Simulation summary

DFT (r2SCAN) predicts that Ca1 Rh2 Sc1 [No. 225] has a cell volume per atom of 17.8 Å³/atom.

DFT (r2SCAN) gives the (0001) facet of tungsten(IV) oxide (WO2) [No. 194] an ionization energy of 6.39 eV.

DFT (r2SCAN) predicts that C in an interstitial position in ordered NiGa0.6Al0.4 [No. 166] has a C–host binding energy for a single guest atom of -2.82 eV, a relaxation volume Ω_rel of an interstitial carbon atom of 11.0 Å^3 and a M_tot(host cell + one C atom) − M_tot(host cell) of 0.00 μB.

r2SCAN+rVV10 predicts that Cl5 Cs3 I1 Sc1 [No. 11] has a net magnetization of 0.00 μ_B/atom.

r2SCAN+rVV10 gives Br9 Cs3 Ir2 [No. 164] a ΔE_f of -1.05 eV/atom.

r2SCAN+rVV10 gives Ac4 Al1 Te3 [No. 221] a computed band gap of 0.00 eV.

r2SCAN+rVV10 gives C1 Co1 Y1 [No. 131] a cell volume per atom of 15.2 Å³/atom.

r2SCAN+rVV10 gives the (110) facet of half-Heusler LuNiBi (spin-unpolarized) a work function φ of 3.73 eV.

r2SCAN+rVV10 predicts that Ba2 Nb1 O4 [No. 139] has a cell volume per atom of 15.9 Å³/atom.

DFT (r2SCAN) gives interstitial H in GdMg3 [Fm-3m] a H–host binding energy for a single guest atom of 0.15 eV, a relaxation volume Ω_rel of an interstitial hydrogen atom of 1.1 Å^3 and a M_tot(host cell + one H atom) − M_tot(host cell) of 0.00 μB.

hybrid DFT (HSE06) gives Cl2 F1 Nb1 O1 [No. 2] a computed smallest direct band-gap energy E_g,dir of 3.08 eV.

DFT (r2SCAN) gives C1 Pa1 Ru3 [No. 221] a cell volume per atom of 14.3 Å³/atom.

DFT-PBE predicts that Cs1 Ir1 Pb4 [No. 125] has a ΔE_f of -0.05 eV/atom.

r2SCAN, against HSE06's band edges gives H in an interstitial position in spinel magnesium thioaluminate a donor level of interstitial hydrogen below the conduction-band minimum of 1.05 eV, an acceptor CTL w.r.t. VBM of 2.44 eV and a depth of the defect's deepest level from the nearer band edge of 1.05 eV.

r2SCAN+rVV10 gives ordered GaSb0.25As0.75 [No. 17] a net magnetization of 0.00 μ_B/atom.

VASP (PBE, k-mesh) gives the NV⁻ center in 3C-SiC under (+2, +2, −2)% strain a ZPL position of 0.7133 eV, a Huang-Rhys (HR) factor S of 0.884 and an excited-state radiative lifetime of 205 ns.

r2SCAN, of the electrons alone, at long wavelengths gives Cl3 Hg3 P1 [No. 164] an optical refractive index of 2.311 and a double refraction of 0.097.

HSE06+D3 gives bismuth(III) chloride (BiCl3) [No. 2] a cell volume per atom of 28.1 Å³/atom. Experiment gives BiCl3 (Pna21) a volume of 27.58 Å³/atom (diffraction).

DFT (r2SCAN) gives CsAgSc2S4 [R3m] a computed band gap of 1.56 eV.

r2SCAN+rVV10 predicts that HgTeO2F4 [P-1] has a density ρ of 6.22 g/cc, a formation energy with respect to competing phases of -12 meV/atom and an atomisation energy per atom of 3.20 eV/atom.

r2SCAN+rVV10 gives Au2 Li1 Sc1 [No. 225] a net magnetization of 0.00 μ_B/atom.

drift-diffusion with HSE06 capture coefficients and radiative matrix elements gives Ca in 30 nm of Ga19In17N36 a log10 of the internal quantum efficiency (IQE) at 10 A/cm² of 1.90 %.

r2SCAN+rVV10 predicts that the (001) facet of ottemannite ditin trisulfide has an ionization energy (IE) calculated with a semilocal XC functional of 5.20 eV and a semi-local DFT electron affinity (EA) of 4.55 eV. As measured, Sn2S3 (Pnma) has an ionisation energy of 4.66 eV (single crystal, XPS valence band edge and secondary electron cutoff) and an electron affinity of 3.56 eV (single crystal, 300 K, XPS and IPES).

DFT (r2SCAN) gives Fe2 Sc1 Si2 [No. 139] a density ρ of 4.92 g/cc, a formation energy with respect to competing phases of 30 meV/atom, an atomisation energy per atom of 5.08 eV/atom and a density of states at the Fermi level of 0.35 per eV per atom.